Calculated properties

Task: estimate the r2SCANh result for Cd3Hg2O6Zn in C2/m (C2/m order with 67% unlike pairs).
Answer: calculated band gap 1.71 eV

Task: estimate the DFT-r2SCAN result for BaCl4Sr in P4/mmm (+2.4% biaxial strain in the (110) plane, other dimensions held).
Answer: mean electron mass 0.51 electron masses

Q: What does r2SCAN+D3(BJ)+SOC give for Se6TaTe2W3 in P-6m2 (remark: doubtful: the average over energy may be far from the value at the Fermi level itself, and can even change the other way)?
A: The density of states within about 0.4 eV of the Fermi level is 0.236 states/eV per atom.

Task: estimate the rev-vdW-DF2 result for SnTiSe3Te in Cm.
Answer: volume 25.9 Å³ per atom

Q: What does PBEsol+D3 give for Cd2HgMgSe4 in P3m1?
A: The calculated smallest direct gap is 0.548 eV.

Task: estimate the CHGNet 0.3.0 (machine-learned potential) result for CoRu5Sn6 in C2/m.
Answer: volume 19.5 Å³ per atom

Q: What does PET-OMAD-S (machine-learned potential) give for AsCs2PSr2 in P4mm (-1.5% biaxial strain in the (001) plane)?
A: The volume is 37.9 Å³ per atom.

Q: What does PBEsol+SOC give for GaRuU in P-62m?
A: The net moment is 0.37 μB per atom.

Task: estimate the DFT-r2SCAN result for Pd6AlSb in P4/mmm.
Answer: volume 15.3 Å³ per atom

Q: What does DFT-HSE06 give for BiNbO4 in C2/c (+1.5% biaxial strain in the (010) plane)?
A: The volume is 13.3 Å³ per atom.
Experiment gives unstrained BiNbO4 (P-1) a volume of 13.55 Å³/atom (diffraction).

Q: What does HSE12 give for rock salt CaO (-1.2% biaxial strain in the (110) plane) (remark: doubtful)?
A: The mean electron mass is 0.53 electron masses.
As measured, unstrained CaO (phase not stated) has an electron mass of 0.68 m_e (700 to 800 K, polaron, Hall mobility).

Q: What does SevenNet-l3i5 (machine-learned potential) give for Al3ReSi2Zr3 in P-62m?
A: The lowest optical phonon at the zone centre (negative if imaginary) is 111.8 cm⁻¹.